DFT results

DFT-PBEsol gives orthorhombic Ga2Al2AsN3 (Fmm2, #42) a heat of formation of -0.65 eV per atom.

AM05 predicts that cubic FePd (Pm-3m, #221) (remark: not the ground state) has a magnetic moment of 1.70 μ_B/atom. In experiments on Fe0.5Pd0.5 (alloy, Fm-3m), the saturation moment per atom is 1.586 μB.

DFT-PBE gives fcc Ca (-2% [001] uniaxial strain) a crystallographic density D_x of 1.580 g/cc, a mean nearest-neighbour (NN) spacing of 3.887 Å, a minimum first-shell distance around Ca of 3.887 Å, a distance from calcium to the furthest atom in its first coordination sphere of 3.943 Å and a mean lateral strain ε_lat of 0.884 %. In experiments on unstrained Ca (α, Fm-3m), the density is 1.55 g/cm³ (300 K).

DFT-HSE06 predicts that ilmenite-type ZnSnO3 (+3% biaxial strain in (0001), no Poisson relaxation) has a calculated E_g^dir of 2.906 eV. Experimentally, unstrained ZnSnO3 (R-3) has a band gap of 3.7 eV (powder, optical absorption).

DFT-PBE predicts that monoclinic Ge4S3Se5 (C2, #5) has a volume per atom of 28.1 Å^3/atom.

DFT (LDA) predicts that tetragonal SnZnS2 (P4/mmm, #123) has a calculated band-gap energy of 0.00 eV.

DFT-PBE gives B2 MgLu an electronic DOS in a window of about ±0.2 eV centered on the Fermi energy of 1.104 states/eV per atom, an average electron speed at the Fermi level of 3.764 10⁵ m/s, a free-carrier plasma energy averaged over all directions of 4.729 eV and an orientation-averaged ρλ product of 10.21 10⁻¹⁶ Ω m².

DFT-PBE predicts that orthorhombic HfZrO4 (Cmmm, #65) (remark: doubtful: it includes the strain energy of another functional's geometry) has a heat of formation of -3.47 eV per atom.

DFT (LDA) predicts that cubic ZrPtGe (F-43m, #216) (under 4 GPa) has a calculated E_g^dir of 1.873 eV.

PET-OMAD-S (machine-learned potential) predicts that orthorhombic CuZnS2 (Pmc2_1, #26) (-2.25% [100] uniaxial strain) has a strain energy of 1.477 meV/atom and a σ_uniaxial (tensile > 0) of -1.108 GPa.

DFT-PBEsol predicts that rhombohedral Li3BiSe3 (R3c, #161) has a heat of formation of -0.88 eV per atom.

DFT-r2SCAN predicts that rhombohedral PbZnSe2 (R-3m, #166) (-2.4% (0001) biaxial strain) (remark: doubtful) has an electronic DOS in a window of about ±0.2 eV centered on the Fermi energy of 0.036 states/eV per atom.

DFT (LDA) gives trigonal HfSSe (P3m1, #156) a volume per atom of 21.7 Å^3/atom.

LAK predicts that NbBi (I41md) (remark: without LO-TO splitting) has a highest Γ-point phonon frequency of 186 1/cm.

optB88-vdW gives YAlO3 (Pnma) a heat of formation of -3.72 eV per atom. In the lab, it shows a formation enthalpy of -1813.4 kJ/mol (perovskite, 298 K).

SevenNet-0+D3(BJ) (machine-learned potential) predicts that γ-GaSe (+0.8% (0001) biaxial strain) has a volume per atom of 25.1 Å^3/atom. In the lab, unstrained GaSe (P63/mmc) shows a volume of 24.24 Å³/atom (diffraction).